Calculated properties

Within DFT (r2SCAN), an In3Ga2PAs4(010) slab (Cm, #8) (6.2 Å thin film) is found to have an electron affinity of 4.53 eV.
Within DFT (LDA), a SrIrCoO6(11-20) slab (P312, #149) (5.1 Å thin film) is found to have an electron affinity of 5.72 eV.
a WTi2SiC4(11-20) slab (P3m1, #156) (6.5 Å thin film) was studied in DFT (LDA), where its electron affinity equals 3.79 eV.
a CuGe2As3(010) slab (Cc, #9) (11.9 Å thin film) was studied in hybrid DFT (HSE06), where its electron affinity equals 4.66 eV.
Within DFT (LDA), the (11-20) surface of In3AlAs2Sb2 (P3m1) (8.8 Å film) is found to have an electron affinity of 4.03 eV.
Within DFT (r2SCAN), a Fr2KYBr6(110) slab (Fm-3m, #225) (8.2 Å thin film) is found to have an electron affinity of 1.69 eV.
Within DFT-PBEsol, a CsAlTe2(001) slab (C2/c, #15) (11.9 Å thin film) is found to have an electron affinity of 2.81 eV.
Within HSE06+D3(BJ), a free-standing 2D crystal of LiZnCl3 (Cmc21, #36) (2 monolayers) is found to have an electron affinity of 2.64 eV.
Within HISS, the (100) surface of Cu2SiSe3 (Imm2) (11.7 Å film) is found to have an electron affinity of 4.81 eV.
a K2TiBr4I2(001) slab (C2/m, #12) (6.2 Å thin film) was studied in HSE12, where its electron affinity equals 4.13 eV.
Within HISS, a FrNaH2(100) slab (P4/nmm, #129) (4.5 Å thin film) is found to have an electron affinity of 0.74 eV.
an AgCuIn2Se4(100) slab (I-42m, #121) (14.8 Å thin film) was studied in HSEsol, where its electron affinity equals 5.44 eV.
Within DFT-PBEsol, a GaI2(100) slab (C2, #5) (8.2 Å thin film) is found to have an electron affinity of 3.75 eV.
Within MS-B86bl, a SnSi3(100) slab (Pmmn, #59) (d_slab = 12.1 Å, hydrogen termination) is found to have an electron affinity of 3.38 eV.
an YScN2(110) slab (I41/amd, #141) (9.9 Å thin film) was studied in AM05, where its electron affinity equals 2.10 eV.
Within sX-LDA, the (0001) surface of hexagonal LaBr3 (P63/m) (20.0 Å film) is found to have an electron affinity of 3.10 eV.
The (11-20) surface of CdAlSbS (R3m) (6.4 Å film) was studied in DFT-PBEsol, where its electron affinity equals 4.29 eV.
Within DFT-PBEsol, the (100) surface of ZnO (Pnma) (14.2 Å film) is found to have an electron affinity of 5.01 eV. Measurements on ZnO (P63mc) find an electron affinity of 4.42 eV (photoemission ionisation energy minus band gap).
Within DFT (r2SCAN), a MgHg2Se3(100) slab (Imm2, #44) (4.3 Å thin film) is found to have an electron affinity of 3.93 eV.
The (010) surface of In3GaPSb3 (Cm) (8.8 Å film) was studied in DFT-PBEsol, where its electron affinity equals 3.92 eV.
The (100) surface of In5P2As3 (I-4m2) (4.2 Å film) was studied in MVS, where its electron affinity equals 3.34 eV.
The (101) surface of BaIn2Te4 (P4/nbm) (13.6 Å film) was studied in MS-PBEl, where its electron affinity equals 3.98 eV.
Within HISS, a sheet of AsP is found to have an electron affinity of 3.79 eV.
Within hybrid DFT (HSE06), the (010) surface of CuNbO3 (P-1) (9.0 Å film) is found to have an electron affinity of 3.72 eV.